Calculated properties

Task: estimate the DFT (r2SCAN) result for monoclinic Fe7Ga3 intermetallic [No. 12].
Answer: cell volume per atom 12.4 Å3/atom

Task: estimate the DFT (r2SCAN) result for rhombohedral yttrium zinc titanium fluoride (YZn8Ti7F48) [No. 148].
Answer: cell volume per atom 13.1 Å3/atom

Q: What does DFT (r2SCAN) give for the (100) surface plane of tetragonal calcium yttrium aluminate [No. 107]?
A: The valence band maximum below the vacuum level is 5.00 eV.

Task: estimate the DFT (PBEsol) result for Ti5Si4 [Pnma].
Answer: formation energy per atom -0.86 eV atom⁻¹
As measured, Ti5Si4 (P41212) has a formation enthalpy of -707 kJ/mol (direct reaction calorimetry).

Task: estimate the r2SCAN+rVV10 result for cubic zirconium(IV) carbide.
Answer: shear modulus μ 174 GPa and tensile modulus 419 GPa
Measurements on ZrC (Fm-3m) find a shear modulus of 162 GPa and a Young's modulus of 400 GPa (B1).

Q: What does DFT (r2SCAN) give for the (010) surface plane of orthorhombic tantalum tungsten boride (TaWB) [No. 63]?
A: The surface energy γ is 3.46 J/m2.

Task: estimate the hybrid DFT (HSE06) result for orthorhombic TaSbO4 [No. 52].
Answer: formation energy per atom -2.27 eV atom⁻¹

Task: estimate the DFT (r2SCAN) result for hexagonal Ti3GeN2 [No. 194].
Answer: shear modulus μ 125 GPa and tensile modulus 312 GPa

Q: What does DFT (r2SCAN) give for PrPtSi [I41md]?
A: The formation energy per atom is -1.22 eV atom⁻¹.

Q: What does hybrid DFT (HSE06) give for orthorhombic barium lanthanum cobalt oxide (Ba2La2Co4O11) [No. 47]?
A: The formation energy per atom is -2.25 eV atom⁻¹.

Task: estimate the DFT (r2SCAN) result for triclinic zirconium zinc oxide (Zr6ZnO) [No. 2].
Answer: formation energy per atom -0.76 eV atom⁻¹

Task: estimate the optB86b-vdW result for monoclinic molybdenum rhenium sulfide (Mo2ReS6) [No. 8] (no spin).
Answer: volumetric mass density 5.99 g/cm^3 and density of states at the Fermi energy 0.539 per eV per atom

Q: What does DFT (r2SCAN) give for monoclinic potassium metathiosilicate [No. 12]?
A: The self-trapped hole level depth is 1.24 eV and the stabilisation energy of the self-trapped hole relative to the delocalised hole is 0.40 eV.

Task: estimate the hybrid DFT (HSE06) result for orthorhombic NaSi2N3 [No. 36].
Answer: cell volume per atom 10.5 Å3/atom
In experiments on NaSi2N3 (Cmc21), the volume is 10.59 Å³/atom (293 K, diffraction).

Task: estimate the DFT (r2SCAN) result for Y7Zr8TaN16 [P-1].
Answer: volumetric mass density 7.07 g/cm^3, decomposition energy ΔE_d (compound minus competing phases) 36 meV per atom, cohesive energy 6.87 eV atom⁻¹ and density of states at the Fermi energy 0.25 per eV per atom

Q: What does DFT (r2SCAN) give for the (110) surface plane of tetragonal Cu8Ag intermetallic [No. 139]?
A: The surface energy γ is 1.48 J/m2.